{"formula": "Mn5Si3-type Si3Zr5", "sg": "P6_3/mcm, hexagonal", "xc": "r²SCAN0", "Debye temperature θ_D [K]": 503, "experiment": "Debye temperature 434 K (calorimetric, low-temperature specific heat)"}
{"formula": "AsCV2", "sg": "P6_3/mmc, hexagonal", "xc": "PBE0", "Debye temperature θ_D [K]": 687, "experiment": "Debye temperature 444 K (211 MAX phase, calorimetric)"}
{"formula": "chlorargyrite (silver monochloride)", "xc": "HSE06+D3", "Debye temperature θ_D [K]": 158, "experiment": "Debye temperature 180 K (calorimetric, fit at T near theta/2)"}
{"formula": "alpha-titanium", "sg": "P6_3/mmc, hexagonal", "xc": "r²SCANh", "Debye temperature θ_D [K]": 487, "experiment": "Debye temperature 420 K (hcp, determined near 4 K)"}
{"formula": "RbBi2", "sg": "Fd-3m", "xc": "r²SCANh", "Debye temperature θ_D [K]": 109, "experiment": "Debye temperature 127 K (single crystal, calorimetric, low-temperature specific heat)"}
{"formula": "tetragonal thallium monoselenide", "sg": "I4/mcm, tetragonal", "xc": "PBE0", "Debye temperature θ_D [K]": 131, "experiment": "Debye temperature 180 K (tetragonal)"}
{"formula": "hafnium indium carbide MAX phase", "sg": "P6_3/mmc, hexagonal", "xc": "B3LYP", "Debye temperature θ_D [K]": 368, "experiment": "Debye temperature 330 K (211 MAX phase, calorimetric)"}
{"formula": "geversite (platinum diantimonide)", "xc": "r²SCAN0", "Debye temperature θ_D [K]": 328, "experiment": "Debye temperature 325 K (single crystal, 300 K, calorimetric, approximate, heat capacity)"}